Computed values

r2SCAN gives the (110) surface of chalcopyrite cadmium silicon arsenide an ionization potential (IP) of 5.43 eV.
r2SCAN gives Ti5GeSi2 (I4/mcm) a bulk modulus of 138 GPa.
r2SCAN gives tetragonal NdTh8 (I4/mmm, No. 139) a G-modulus of 37 GPa and a Young's modulus (Y) of 90 GPa.
r2SCAN predicts that LaRuSi (P4/nmm) has a magnetization M of 0.00 μ_B/atom.
r2SCAN, quasi-harmonic to first order gives LaOsSi2 (P21/m) a direction-averaged linear expansion coefficient αL(300 K) computed with the r2SCAN functional of 7.5 10⁻⁶/K, a mean αL (r²SCAN, 300–1000 K) of 8.1 10⁻⁶/K, a thermodynamic Gruneisen parameter γth at room temperature from the r2SCAN meta-GGA of 1.48 and an αV BT (300 K, r²SCAN) of 2.87 MPa/K.
PBEsol predicts that hexagonal Nb3AlC2 (P6_3/mmc, No. 194) has a G-modulus of 147.6 GPa and a Young's modulus (Y) of 360 GPa.
optB86b-vdW gives tetragonal selenium diiodide (P4_2/mnm, No. 136) a ρ of 4.55 g/cc and an E_hull (compound itself excluded from the hull) of 111 meV/atom.
r2SCAN gives tetragonal yttrium oxytungstate (P4_2/mnm, No. 136) a mean Li half-cell voltage on discharge to 0.05 V of 1.23 V, a Li storage capacity down to 0.05 V of 351 mAh/g and a volume expansion on discharge to 0.05 V vs. Li metal of 34 %.
r2SCAN+rVV10 gives the (10-2) surface of monoclinic BiScSe3 (P2_1/m, No. 11) a specific surface energy of 0.45 J/m^2.
r2SCAN+rVV10 gives NbTe4 (P4/mcc) a G-modulus of 25 GPa and a Young's modulus (Y) of 63 GPa.
r2SCAN gives orthorhombic iron uranate (Pbcn, No. 60) a magnetization M of 0.00 μ_B/atom.
r2SCAN predicts that trigonal Bi2Mg4O9 (P-3c1, No. 165) has a mean atomic volume of 11.5 Å³/atom.
r2SCAN+U predicts that rock-salt manganese(II) oxide has a G-modulus of 68 GPa and a Young's modulus (Y) of 179 GPa. Experiment gives it a shear modulus of 66 GPa (cubic, polycrystal, 293 K) and a Young's modulus of 173 GPa (cubic, polycrystal, 293 K, isotropic average from single-crystal data).
r2SCAN gives xenotime yttrium phosphate (I4_1/amd, No. 141) a G-modulus of 65 GPa and a Young's modulus (Y) of 171 GPa.
r2SCAN+U predicts that monoclinic SrBiFeTiO6 (Pc, No. 7) has a formation energy from the elements of -2.48 eV/atom.
r2SCAN gives Hf3AlC (Cmcm) a mean atomic volume of 17.3 Å³/atom.
r2SCAN predicts that Cr23C6-type Fe23B6 has a mean atomic volume of 10.5 Å³/atom. In the lab, it shows a volume of 10.74 Å³/atom (diffraction).
r2SCAN gives tetragonal Li2MgSnSe4 (I-4, No. 82) a calculated min. direct gap of 2.30 eV. In the lab, Li2MgSnSe4 (orthorhombic diamond-like, Pmn21) shows a band gap of 2.62 eV (powder, 300 K, UV-vis-NIR diffuse reflectance).
r2SCAN+U predicts that monoclinic potassium iron(III) pyrophosphate (P2_1/c, No. 14) has a mean atomic volume of 13.3 Å³/atom. As measured, KFeP2O7 (P21/c) has a volume of 13.10 Å³/atom (diffraction).
r2SCAN predicts that monoclinic LiBa2Fe2N3 (C2/c, No. 15) has a ρ of 5.27 g/cc, an E_hull (compound itself excluded from the hull) of -58 meV/atom and a cohesive energy Ec of 4.32 eV/atom.
derived from G0W0 from HSE06 predicts that orthorhombic Ca4N2S (Pnma, No. 62) (start: HSE06) has a band gap increase from HSE06 to G0W0 of 0.45 eV.
r2SCAN+U gives MgW2O6 (Pmn21) a mean atomic volume of 11.6 Å³/atom.
r2SCAN gives hexagonal MnAlB4 (P6/mmm, No. 191) a magnetization M of 0.00 μ_B/atom.
r2SCAN+rVV10 gives the (001) surface of alpha-rubidium azide (I4/mcm, No. 140) a specific surface energy of 0.37 J/m^2.
r2SCAN gives the (331) surface of cubic Sc2Ir (Fd-3m, No. 227) a specific surface energy of 1.56 J/m^2.
r2SCAN+U+rVV10 predicts that CaCuF4 (I4/mcm) has a largest local moment of 0.80 μ_B, a magnetization of 0.00 T and an energy gain of the FM state over the most stable alternative spin configuration of -1 meV per magnetic atom.
r2SCAN predicts that trigonal CaMg2Sb2 (P-3m1, No. 164) has a bulk modulus of 43 GPa.
r2SCAN gives the (20-1) surface of AlPSe2S2 (C2) a specific surface energy of 0.03 J/m^2.
diffusion Monte Carlo on cohesion (with LDA's fixed nodes, against r2SCAN) gives CaAl2O4 (P21) a diffusion Monte Carlo correction to the cohesive energy of -0.05 eV/atom.
r2SCAN predicts that cubic Fe2CoAl (F-43m, No. 216) has a G-modulus of 62 GPa and a Young's modulus (Y) of 165 GPa.
r2SCAN predicts that Nb3Zn3N (Fd-3m) has a ρ of 8.28 g/cc, an E_hull (compound itself excluded from the hull) of -34 meV/atom, a cohesive energy Ec of 4.68 eV/atom and a DOS at the Fermi level of 0.58 per eV per atom.
r2SCAN+U gives the (011) surface of orthorhombic manganese orthogermanate (Pbam, No. 55) a specific surface energy of 1.16 J/m^2.